DFT results

Measurements on unstrained SiO2 (P3221) find a volume of 12.56 Å³/atom (diffraction). We ran non-SCC DFTB (tight binding) on SiO2 (Pna21) (+0.8% uniaxial strain along [001]) and found that its V/N is 14.0 Å³ per atom. Experimentally, unstrained BaS (Fm-3m) has a density of 4.25 g/cm³. We ran DFT (PBEsol) on B1 barium sulfide (+1.5% biaxial strain in the (001) plane) and found that its calculated density is 4.261 g/cc, its mean nearest-neighbour distance is 3.166 Å, its minimum distance from S to its nearest neighbors is 3.166 Å, its maximum distance from S to its first-shell neighbors is 3.229 Å and its strain perpendicular to the (001) plane is -0.467 %. We ran GFN1-xTB (tight binding) on ordered WSe1.5S0.5 (Cm) (-3% biaxial strain in the (100) plane) and found that its harmonic mean of the directional hole effective masses is 1.209 m_0, its energy relative to the unstrained structure is 23.12 meV per atom and its half-trace of the in-plane stress tensor (compression negative) is -7.146 GPa. As measured, unstrained NaCl (Fm-3m) has a band gap of 8.5 eV. When sodium chloride (+2% uniaxial strain along [001], other dimensions held) is calculated with HSE06@PBE, the calculated bandgap is 6.40 eV. When VSn3S8 (P2/m) (-2.4% uniaxial strain along [010]) is calculated with r2SCAN meta-GGA, the DOS within ~0.4 eV of EF is 0.253 states/eV per atom, the degree of spin polarisation around EF is 65.20 % and the maximum local spin moment is 1.113 μ_B. When YSc3O6 (R3) is calculated with DFT (PBE), the enthalpy of formation is -3.50 eV atom⁻¹. We ran DFT (PBE) on Tb2Fe17C3 (R-3m) and found that its V/N is 12.2 Å³ per atom. Experiment gives Fe0.5Ni0.5 (alloy, Fm-3m) a saturation moment per atom of 1.56 μB (single crystal, 300 K, disordered, volume magnetization). When L10 NiFe (P4/mmm) is calculated with DFT (PBEsol), the net magnetic moment μ is 1.64 μ_B/atom. When Li2MnZrF8 (I-4) is calculated with PBE+U, the net magnetic moment μ is 0.42 μ_B/atom. We ran DFT (PBE) on NiCu5 (R-3m) and found that its V/N is 14.2 Å³ per atom. When sodium hexafluoroantimonate (Fm-3m) is calculated with DFT (PBEsol) (remark: doubtful; without LO-TO splitting), the highest phonon wavenumber at q = 0 (without LO–TO splitting) is 628 cm⁻¹. We ran PET-MAD-S 1.6 (machine-learned potential) on ordered GaP0.25As0.75 (Cm) and found that its V/N is 22.1 Å³ per atom. When ZnC2Se2 (Pc) (at 8 GPa) is calculated with DFT-LDA, the V/N is 13.5 Å³ per atom. When Pb2HfTiO6 (I4mm) (at 5 GPa) is calculated with r2SCAN meta-GGA (remark: without LO-TO splitting), the highest phonon wavenumber at q = 0 (without LO–TO splitting) is 851 cm⁻¹. When CaAgAs (P63/mmc) (+3% uniaxial strain along [11-20], other dimensions held) is calculated with SevenNet-l3i5 (machine-learned potential), the energy relative to the unstrained structure is 6.739 meV per atom and the uniaxial stress σ (positive in tension) is 2.990 GPa. When BeCd3S2Se2 (P3m1) (+0.5% biaxial strain in the (11-20) plane) is calculated with HSE06@PBE, the calculated bandgap is 1.74 eV. We ran DFT (PBEsol) on OsSbS (P21/c) (+4.5% uniaxial strain along [100], other dimensions held) and found that its effective mass of electrons is 0.67 m_0. We ran DFT (PBEsol) on LiCr3O8 (Pnnm) (+2% uniaxial strain along [001]) (remark: not the ground state) and found that its V/N is 11.6 Å³ per atom. We ran HSE06@PBE on La2PbHfO6 (R-3) (at 1.5 GPa) and found that its calculated minimum direct band gap is 3.713 eV. When CoAg (P63/mmc) is calculated with DFT-LDA, the enthalpy of formation is 0.47 eV atom⁻¹. When ZrTi2N3 (I4/mmm) (-1% biaxial strain in the (001) plane) is calculated with DFT (PBE), the calculated bandgap is 0.00 eV. When RhPt (R-3m) (+1.6% biaxial strain in the (0001) plane, other dimensions held) is calculated with DFT (PBEsol), the lowest optical-branch frequency at the BZ center (negative for an imaginary mode) is 123.0 cm⁻¹. When a sheet of lithium tetraiodogallate is calculated with AM05, the IP is 5.78 eV. We ran r2SCAN meta-GGA on B2 cobalt monosilicide and found that its V/N is 10.5 Å³ per atom. When zinc-blende gallium bismuthide (-1.6% uniaxial strain along [001]) is calculated with PBEsol+D3(BJ), the V/N is 30.4 Å³ per atom. When LiC (Immm) (+2% biaxial strain in the (001) plane) is calculated with MACE-MPA-0 (machine-learned potential), the energy relative to the unstrained structure is 4.091 meV per atom and the half-trace of the in-plane stress tensor (compression negative) is 2.652 GPa. We ran DFT (PBEsol) on Nb2CAs MAX phase (+2.4% biaxial strain in the (0001) plane) and found that its DOS within ~0.2 eV of EF is 0.326 states/eV per atom, its energy relative to the unstrained structure is 15.88 meV per atom and its half-trace of the in-plane stress tensor (compression negative) is 7.781 GPa. When ordered Ge0.75Si0.25 (R3m) is calculated with GFN1-xTB (tight binding), the V/N is 23.7 Å³ per atom. When MoNbN2 (P4/mmm) is calculated with DFT (PBEsol), the V/N is 10.2 Å³ per atom. We ran LDA (VWN) on TaPtGe (P4/nmm) (at 6 GPa) and found that its DOS within ~0.2 eV of EF is 0.652 states/eV per atom. When SnSi5C6 (C2) (at 20 GPa) is calculated with r2SCAN meta-GGA, the calculated minimum direct band gap is 1.846 eV. When Zn5S3Se2 (I-4m2) is calculated with r2SCAN meta-GGA, the C33 is 99.26 GPa, the C44 is 45.83 GPa, the Poisson's ratio (Hill) is 0.302, the longitudinal sound velocity vl (polycrystalline) is 5.027 km/s, the transverse elastic wave velocity in the polycrystal is 2.676 km/s and the Debye characteristic temperature from elastic data is 323.8 K.